First-principles data

| crystal | space group | system | method | remark | result | experiment |
|---|---|---|---|---|---|---|
| hcp Cd | - | +1.5% biaxial strain in the (10-10) plane | DFT (r2SCAN) | - | average electron speed at the Fermi level 13.28 10⁵ m/s; Drude plasma energy ħω_p averaged over directions 7.801 eV; direction-averaged resistivity scaling figure of merit (ρ_0λ) 12.69 10⁻¹⁶ Ω m²; mean biaxial stress (tension positive) 1.416 GPa | - |
| CaCN₂ | R3̄m | - | DFT-PBE | - | calculated electronic band gap 3.60 eV | - |
| Al | - | -1% biaxial strain in the (110) plane | DFT (r2SCAN) | - | calculated electronic band gap 0.00 eV | unstrained Al (Fm-3m): band gap = 0 eV (a metal, no gap) |
| SnCd₃Se₄ | P4/mmm | - | DFT-PBE | - | formation energy -0.47 eV per atom | - |
| WMoN2 | P3m1 | - | DFT-PBEsol | doubtful | electron-phonon resistivity at 300 K 56.4 uOhm cm | - |
| K2NaRhF6 | Fm-3m | - | DFT-PBEsol | - | V/N 14.5 A^3/atom | volume = 14.62 Å³/atom (diffraction) |
| NaCl-type CaS | - | -1.5% biaxial strain in the (001) plane | DFT-PBEsol | - | harmonic average of the effective mass of holes over crystal directions 0.464 m₀; polycrystalline shear modulus in the Voigt-Reuss-Hill approximation 44.39 GPa; E_VRH 109.5 GPa; E(ε) − E(0) 5.180 meV atom⁻¹; mean biaxial stress (tension positive) -2.558 GPa | - |
| ReGa2 | P63/mmc | - | DFT (r2SCAN) | - | formation energy 0.31 eV per atom | - |
| ZnSiN₂ | R3m | - | DFT-PBEsol | - | calculated electronic band gap 0.73 eV | - |
| ZnHgS₂ | P3m1 | - | DFT-PBE | - | CBM effective mass 0.07 m₀ | - |
| rock-salt NaBr | - | - | PBEsol+D3 | - | harmonic average of the effective mass of holes over crystal directions 0.928 m₀ | - |
| B2 AgSc | - | - | LDA (VWN) | - | electronic DOS in a window of about ±0.2 eV centered on the Fermi energy 0.860 states/eV per atom; average electron speed at the Fermi level 4.330 10⁵ m/s; Drude plasma energy ħω_p averaged over directions 4.915 eV; direction-averaged resistivity scaling figure of merit (ρ_0λ) 10.49 10⁻¹⁶ Ω m² | - |